Computed values

With GGA-PBEsol, we obtain for Sc3CoCd in P63/mmc a volume of 20.3 Å³/atom. Calculations on CdGa4P4Se in R3m (on the lattice of CdGa4As4Se) with AK13 yield a calculated smallest direct gap of 1.540 eV. With BEEF-vdW, we obtain for Sr2RuCuZn6 in C2/m ((001) plane strained biaxially by +2%) a density of states within about 0.2 eV of the Fermi level of 0.436 states/eV per atom, an energy relative to the unstrained cell of 2.556 meV/atom and a mean in-plane stress, positive in tension of 0.844 GPa. With SevenNet-0+D3(BJ) (machine-learned potential), we obtain for C18H8N4O2 in C2/m (+2% [100] uniaxial strain) a volume of 9.4 Å³/atom. Experimentally, unstrained C18H8N4O2 (C2/m) has a volume of 10.04 Å³/atom (296 K, diffraction). With HSE, we obtain for CdIn4P4S in R3m (-1% biaxial strain in the (0001) plane) a calculated band gap of 1.36 eV. Calculations on MgAg2F12 in P-4m2 with rev-vdW-DF2 yield a calculated smallest direct gap of 0.651 eV. With r2SCAN+rVV10, we obtain for CoSb3Se3S5 in Cm a formation energy of -0.26 eV/atom. With r2SCAN+rVV10, we obtain for HfZrPtSe6 in Cm a bulk modulus of 34 GPa. Calculations on ordered Rb2Al2.5In0.5 in Imm2 with GGA-PBEsol yield a volume of 32.4 Å³/atom. Calculations on LaNi7O12 in Im-3 with N12 (remark: doubtful) yield a volume of 9.2 Å³/atom. With PET-OMAD-S (machine-learned potential), we obtain for Hf4AlC3 in P63/mmc a bulk modulus of 160 GPa. With MACE-MPA-0 (machine-learned potential), we obtain for Hf3Pd4Si4 in Immm a lowest optical phonon at the zone centre (negative if imaginary) of 70.38 cm⁻¹. Calculations on Ta2NbW2V4 in C2/m with r²SCAN yield a density of states within about 0.2 eV of the Fermi level of 1.239 states/eV per atom. Calculations on Cd6S3SeTe2 in Cm with Stillinger-Weber (force field) yield a bulk modulus of 52 GPa. With MACE-MPA-0 (machine-learned potential), we obtain for Co2Pb5 in R-3m an elastic constant C44 of 29.72 GPa, a Poisson's ratio (Hill average) of 0.353, a longitudinal speed of sound in a polycrystal of 2.586 km/s, a transverse speed of sound in a polycrystal of 1.233 km/s and an elastic Debye temperature of 140.9 K. Calculations on ordered CsCaAs0.25P0.25Sb0.5 in Ama2 with PET-OMat-S+D3(BJ) (machine-learned potential) yield a bulk modulus of 19 GPa.